scheelite-type YAsO4: calculated and measured properties

### Lattice constant a
| source | value | notes |
|---|---|---|
| r2SCAN | 5.005 Å | calculated |
| HSE06 | 4.99 Å | calculated |
| PBEsol | 4.996 Å | calculated |
| measured | 4.982 Å | single crystal, single-crystal X-ray diffraction |

### Bulk modulus
| source | value | notes |
|---|---|---|
| r2SCAN | 159 GPa | calculated |
| PET-MAD-S 1.6 (machine-learned potential) | 154.1 GPa | calculated |
| PET-OMAD-S (machine-learned potential) | 150.3 GPa | calculated |
| PBEsol | 156.4 GPa | calculated |
| MACE-MPA-0 (machine-learned potential) | 143.3 GPa | calculated |
| LDA | 172.3 GPa | calculated |
| r²SCAN+rVV10 | 165 GPa | calculated |
| measured | 149 GPa | powder, 295 K, synchrotron XRD in a diamond-anvil cell |

### Lattice constant c
| source | value | notes |
|---|---|---|
| PBEsol | 11.14 Å | calculated |
| HSE06 | 11.21 Å | calculated |
| r2SCAN | 11.21 Å | calculated |
| measured | 11.207 Å | single crystal, single-crystal X-ray diffraction |